First-principles data

crystal & space group & system & method & remark & result & experiment \\
\hline
Pd-Fe compound Pd3Fe & Fm-3m, No. 225 & - & MACE-MPA-0 (machine-learned potential) & without LO-TO splitting & top zone-centre optical mode 183 cm⁻¹ & - \\
Sc-Cd compound ScCd & Pm-3m, No. 221 & on the lattice of ScAg & r²SCAN & - & density of electronic states g(E) within roughly 0.2 eV on either side of the Fermi level 0.822 states/eV per atom; mean Fermi velocity ⟨vF⟩ 4.079 10⁵ m/s; polycrystalline shear modulus in the Voigt-Reuss-Hill approximation 45.23 GPa; Hill-averaged Young's modulus 119.0 GPa; elastic stiffness constant C11 132.4 GPa; elastic stiffness constant C12 95.59 GPa & - \\
molybdenum diselenide (MoSe2) & - & atomically thin sheet, -1.5% biaxial strain in its plane & HSE06 & - & ionization potential (IP) 5.67 eV & - \\
Lu-Zr-Al compound Lu2Zr3Al3 & Amm2, No. 38 & - & PBE & - & volume 21.9 Å^3/atom & - \\
fluorite-type CoSi2 & Fm-3m & - & LDA & - & volume 12.2 Å^3/atom & volume 12.87 Å³/atom (diffraction) \\
Au-Cu compound Au3Cu4 & Imm2, No. 44 & +2% biaxial strain in the (001) plane & PET-OMAD-S (machine-learned potential) & - & volume 14.0 Å^3/atom & - \\
CrB-type CuZr & - & - & r²SCAN & - & volume 17.4 Å^3/atom & - \\
C4PbSi4Sn & P3m1, No. 156 & +2.4% biaxial strain in the (0001) plane & rev-vdW-DF2 & - & volume 15.6 Å^3/atom & - \\
Hg2SeTe & R-3m, No. 166 & - & r²SCAN & - & volume 26.1 Å^3/atom & - \\
Hg2Mg3S4Se & R3m, No. 160 & +2% biaxial strain in the (0001) plane & SevenNet-0 (machine-learned potential) & - & volume 25.8 Å^3/atom & - \\
In2AlGaP3As & Pmm2 & at 1 GPa & r²SCAN & without LO-TO splitting & top zone-centre optical mode 402 cm⁻¹ & - \\
GeSn2N4 & Pm & at 6 GPa & PBE & doubtful & hole effective mass (harmonic mean over directions) 1.861 mₑ & - \\
GePtSiTi & Pmc2_1, No. 26 & - & LAK & - & density of electronic states g(E) within roughly 0.2 eV on either side of the Fermi level 0.489 states/eV per atom & - \\
AsCl6CuK2 & Fm-3m, No. 225 & - & revPBE & - & theoretical minimum direct energy gap 1.665 eV & - \\
AsGa2P & P-4m2, No. 115 & +1% biaxial strain in the (100) plane, other dimensions held & MACE-MPA-0 (machine-learned potential) & - & E_strain 2.354 meV atom⁻¹; average in-plane normal stress (+ tensile, − compressive) 1.661 GPa & - \\
Pt-Au compound PtAu & R-3m, No. 166 & - & PET-OMAD-S (machine-learned potential) & - & polycrystalline shear modulus in the Voigt-Reuss-Hill approximation 38.55 GPa; Hill-averaged Young's modulus 109.2 GPa; elastic stiffness constant C11 321.4 GPa; elastic stiffness constant C12 189.2 GPa; elastic stiffness constant C13 173.6 GPa; elastic stiffness constant C33 263.6 GPa & - \\
Sr2PdWO6 & Fm-3m & on the lattice of Sr2NiWO6 & PBEsol & - & theoretical Eg 0.00 eV & - \\
CNTi2 & C2/m, No. 12 & - & PET-OMat-S (machine-learned potential) & - & ΔEf -1.36 eV/atom & - \\
RbCuAlN2 (rubidium copper aluminum nitride) & P-4m2, No. 115 & - & PBE & - & ΔEf -0.09 eV/atom & - \\
C5Si4Sn & P3m1, No. 156 & -2.4% biaxial strain in the (0001) plane & GFN1-xTB (tight binding) & - & wavenumber of the lowest-lying optical phonon at the Brillouin zone centre (negative if imaginary) 88.78 cm⁻¹ & - \\
Li-Ba-Cd-Sn compound Li2Ba2Cd3Sn3 & Cm, No. 8 & -2.25% biaxial strain in the (100) plane & PBE & - & theoretical Eg 0.00 eV & - \\
manganese diboride (MnB2) & P6/mmm, No. 191 & +1.5% biaxial strain in the (0001) plane & LDA & - & density of electronic states g(E) within roughly 0.4 eV on either side of the Fermi level 0.225 states/eV per atom; maximum site-projected spin moment 2.460 μB & unstrained MnB2 (P6/mmm): ordered moment 2.6 μB (for Mn, 77 K) \\
TaTi4C5 & R-3m & -1.5% biaxial strain in the (0001) plane & PBE & - & theoretical Eg 0.00 eV & - \\
ferroelectric orthorhombic zirconia & - & -3% biaxial strain in the (001) plane, other dimensions held & PBEsol & doubtful & hole effective mass (harmonic mean over directions) 1.450 mₑ & - \\
AsIZn2 & R3m, No. 160 & - & PET-OMat-S (machine-learned potential) & doubtful: it relaxed to a cell whose proportions differ from the given one's by over 8% & wavenumber of the lowest-lying optical phonon at the Brillouin zone centre (negative if imaginary) 49.76 cm⁻¹ & - \\
Pb2HfTiO6 & P4/mmm & - & PBEsol & doubtful: the differences between the cells may be largely numerical noise or rounding & conduction-band effective mass 0.73 mₑ & - \\
Ru-Ni-Cu compound RuNi2Cu & R3m, No. 160 & - & WC & - & density of electronic states g(E) within roughly 0.2 eV on either side of the Fermi level 1.289 states/eV per atom; mean Fermi velocity ⟨vF⟩ 2.575 10⁵ m/s; spin polarisation near the Fermi level -16.46 %; maximum site-projected spin moment 0.360 μB & - \\
La2TiRuO6 (lanthanum titanium ruthenium oxide) & P4/mmm, No. 123 & - & PBEsol & - & mass density 7.218 g/cm^3; mean nearest-neighbour distance 2.090 angstrom; a 3.947 angstrom; cell length c 7.720 angstrom; ⟨dNN⟩ (Ru site, 6-fold coordination) 1.974 angstrom & - \\
K2MgHfO4 (potassium magnesium hafnium oxide) & C2/m, No. 12 & -1% uniaxial strain along [001] & PBEsol & doubtful & hole effective mass (harmonic mean over directions) 1.964 mₑ & - \\
magnesium silicon phosphide (MgSiP2) & R-3m, No. 166 & - & PBEsol & - & mass density 2.897 g/cm^3; mean nearest-neighbour distance 2.480 angstrom; a 3.483 angstrom; cell length c 18.71 angstrom; ⟨dNN⟩ (P site, 6-fold coordination) 2.551 angstrom & MgSiP2 (chalcopyrite, I-42d): density 2.296 g/cm³ (X-ray) \\
Ta3Nb3Si4 & Amm2 & -0.8% biaxial strain in the (001) plane & r²SCAN & - & volume 15.7 Å^3/atom & - \\
SiSn & Imm2, No. 44 & +2.4% biaxial strain in the (001) plane & HSEsol & - & theoretical minimum direct energy gap 0.181 eV & - \\